r²SCAN+rVV10 predicts that W2Ti2STe7 [P3m1] has a volume of 25.7 Å3/atom.

Experimentally, unstrained LiCrO2 (R-3m) has a volume of 8.76 Å³/atom (diffraction). rigid-ion Morse (force field) gives layered lithium chromium oxide [R-3m, #166] (+0.8% uniaxial deformation along [0001]) (remark: not the ground state) a volume of 8.8 Å3/atom.

r2SCAN gives HfTaGe [I4/mmm, #139] a volume of 18.2 Å3/atom.

PET-OMat-S (machine-learned potential) predicts that FeNi9Zn2 [P4/mmm, #123] has a volume of 11.2 Å3/atom.